| compound | symmetry | case | method | volume [Å³ per atom] | observed |
|---|---|---|---|---|---|
| sillimanite (Al2SiO5) | - | +1.6% biaxial strain in the (100) plane | rigid-ion Morse (force field) | 10 | unstrained Al2SiO5 (Pnma): volume = 10.38 Å³/atom (298 K, diffraction) |
| KCo2SbAs | I4mm | -0.75% uniaxial strain along [001] | PET-OMat-S (machine-learned potential) | 22 | - |
| Ir5Co3Al8 | Amm2 | +1% biaxial strain in the (100) plane | LDA | 13 | - |
| 4H-Au | - | +1.5% uniaxial strain along [0001] | GGA-PBEsol | 17 | unstrained Au (Fm-3m): volume = 16.88 Å³/atom (293 K, diffraction) |
| MgSn2TeO6 | Fm-3m | - | r²SCAN | 13 | - |
| ordered GaP0.4As0.6 | R3m | - | GGA-PBEsol | 22 | - |
| SrMn3Ni4O12 | Im-3 | - | PBE+U | 10 | - |
| TiTaCo6 | P4/mmm | +2% uniaxial strain along [100] | PET-OMat-S (machine-learned potential) | 12 | - |